Al2CuRh in P4/mmm by MACE-MPA-0 (machine-learned potential) -> C44 91.28 GPa, Poisson's ratio (Voigt–Reuss–Hill average) 0.312, longitudinal wave speed cL in a polycrystal 5.877 km s⁻¹, polycrystalline transverse sound velocity 3.070 km s⁻¹, θD from elastic constants 431.6 K
wurtzite InSb in P63mc, at 0.5 GPa by PBE (remark: doubtful) -> C44 15.15 GPa, Poisson's ratio (Voigt–Reuss–Hill average) 0.306, longitudinal wave speed cL in a polycrystal 3.378 km s⁻¹, polycrystalline transverse sound velocity 1.787 km s⁻¹, θD from elastic constants 180.0 K [experiment: InSb (F-43m) at ambient pressure: Poisson's ratio 0.298 (isotropic average of measured elastic constants), longitudinal speed of sound 3.66 km/s (298 K), transverse speed of sound 1.91 km/s (293 K); InSb (sphalerite, F-43m) at ambient pressure: Debye temperature 204 K (300 K)]
B3InSb4 in R3m by PET-OMAD-S (machine-learned potential) -> C44 7.44 GPa, Poisson's ratio (Voigt–Reuss–Hill average) 0.362
ordered K0.4Na0.6F in I4/mmm by PET-MAD-S 1.6 (machine-learned potential) -> C44 17.36 GPa, Poisson's ratio (Voigt–Reuss–Hill average) 0.256, longitudinal wave speed cL in a polycrystal 5.200 km s⁻¹, polycrystalline transverse sound velocity 2.977 km s⁻¹, θD from elastic constants 397.3 K